Compound  Symmetry  Case  Functional  Volume [Å³ per atom]  lab value
Ba3Ga2GeO8  P21/m  no spin  r2SCAN+U  14.3  -
Ti$_8$O$_{11}$  C2/m, No. 12  -  r2SCAN+U  11.2  -
CsK$_3$F$_4$  R$\bar{3}$m, No. 166  -  DFT-HSE06  21.3  -
IrSbTe  P2$_1$3, No. 198  -  r2SCAN+rVV10  22.1  -
RaTe  P63/mmc  -  r2SCAN+rVV10  57.6  -
Lu3BiN  Pm-3m  -  DFT-PBE  21.1  -
Bi3SbF12  Pm  -  DFT-r2SCAN  14.1  -
Sm2CoCrO6  P21/m  -  DFT-r2SCAN  10.9  -
CeGa  Cmcm  -  DFT-PBE  25.5  -
Ni4SnP3  Pmn21  -  DFT-r2SCAN  13.4  -
cotunnite-type titanium(IV) oxide  -  -  DFT-r2SCAN  8.5  TiO2 (P42/mnm): volume 10.39 Å³/atom (300 K, diffraction)
BaZn(BO$_3$)F  P$\bar{6}$, No. 174  -  DFT-r2SCAN  13.6  volume 13.59 Å³/atom (diffraction)
CaGdMg$_2$  Fm$\bar{3}$m, No. 225  -  DFT-PBE  29.6  -
K$_2$MgCdBr$_6$  P2$_1$/c, No. 14  -  DFT-r2SCAN  29.5  -
U$_5$Ni$_3$C  Ama2, No. 40  -  DFT-r2SCAN  18.2  -
WNBr$_3$  Cmc2$_1$, No. 36  -  r2SCAN+rVV10  29.6  -
CsLaS2  R-3m  -  HSEsol  31.6  -
Hf$_3$ZrOs$_5$Sn  R$\bar{3}$m, No. 166  -  DFT-r2SCAN  17.1  -
Ta6Zn17  P4/mmm  no spin  DFT-r2SCAN  15.2  -
AgZnAsS$_4$  I$\bar{4}$, No. 82  -  DFT-r2SCAN  23.1  -
KReCl$_6$  P4$_2$/m, No. 84  -  DFT-r2SCAN  28.3  -
CuCo(SeO$_3$)$_2$  P2$_1$/c, No. 14  -  r2SCAN+U  11.5  -
LiLaS$_2$  Pnma, No. 62  -  DFT-r2SCAN  22.0  -
KPbIO$_6$  P312, No. 149  -  DFT-r2SCAN  16.8  -
HfGeTe  P4/nmm, No. 129  -  DFT-PBE  21.6  volume 21.22 Å³/atom (diffraction)
LiPb$_2$O$_2$Cl  Cm, No. 8  -  r2SCAN+rVV10  20.8  -
P$_4$O$_8$ (tetraphosphorus octaoxide)  C2/c, No. 15  -  HSE06+D3  13.4  -
zincblende magnesium telluride  -  -  DFT-PBE  34.5  MgTe (P63mc): volume 32.42 Å³/atom (diffraction)
Ni$_{12}$Fe$_{11}$TiO$_{32}$  R3m, No. 160  -  r2SCAN+U  10.3  -
Pa2Ru5B4  Fmmm  -  DFT-r2SCAN  13.5  -
KMg2(CO3)2(HCO3)·2H2O  P1  -  PBE0  9.7  -
CsBrCl2  R-3m  -  r2SCAN+rVV10  31.8  -